DFT results

CsCl-type YPd by PBEsol → bulk modulus 100 GPa
ReSSe (space group R3m) by r2SCAN+rVV10 (remark: doubtful: it relaxed to a cell whose proportions differ from the given one's by over 8%) → density of states within about 0.2 eV of the Fermi level 0.869 states/eV per atom, mean Fermi velocity 1.944 10⁵ m/s
C3IN (space group P21/m), on the lattice of C3BrN by HSE06+D3 → mean distance to the nearest neighbour 1.341 Å, mean distance from the I site to its first shell of neighbours 1.966 Å
ordered NiGe1.5Si0.5 (space group Aem2) by PBEsol → energy of formation -0.3 eV per atom
PbIn2Te4 (space group I422) by PBEsol → hole mass (harmonic mean over directions) 0.528 m_e
CoNi5Al2 (space group I4/mmm), at the lattice parameters of Ni5PtAl2 by HSE06 → calculated band gap 0.0 eV
COSe (space group R3m), (10-10) in-plane biaxial strain of +3% by r2SCAN+D3(BJ) (remark: doubtful) → mean electron mass 1.61 electron masses
C12H12CrO6 (space group R3) by r2SCAN+D3(BJ) → volume 10 Å³ per atom [lab value: volume 10.30 Å³/atom (293 K, diffraction)]
Ruddlesden–Popper K3Cd2F7 by PBEsol → median energy of the optical transitions 12.81 eV
Mn2Pd4InBi (space group R-3m) by MACE-MPA-0 (machine-learned potential) → energy of formation -0.3 eV per atom
TiMnAs (space group P-62m), 120-degree spin ordering by AM05 → volume 13 Å³ per atom
Zn10SeSTe8 (space group C222) by PBEsol → energy of formation -0.4 eV per atom
TiMn4Al (space group F-43m), (111) in-plane biaxial strain of -3% by rSCAN → volume 12 Å³ per atom
GaPdMn2N (space group P4/mmm) by PET-OMat-S (machine-learned potential) (remark: not the ground state) → lowest optical phonon at the zone centre (negative if imaginary) 94.84 cm⁻¹
NpH3 (space group P-3m1), (0001) in-plane biaxial strain of +3.6% by PBEsol (remark: doubtful) → energy relative to the unstrained cell 15.55 meV/atom
Pb5SnS6 (space group P2/m) by BEEF-vdW → calculated band gap 0.4 eV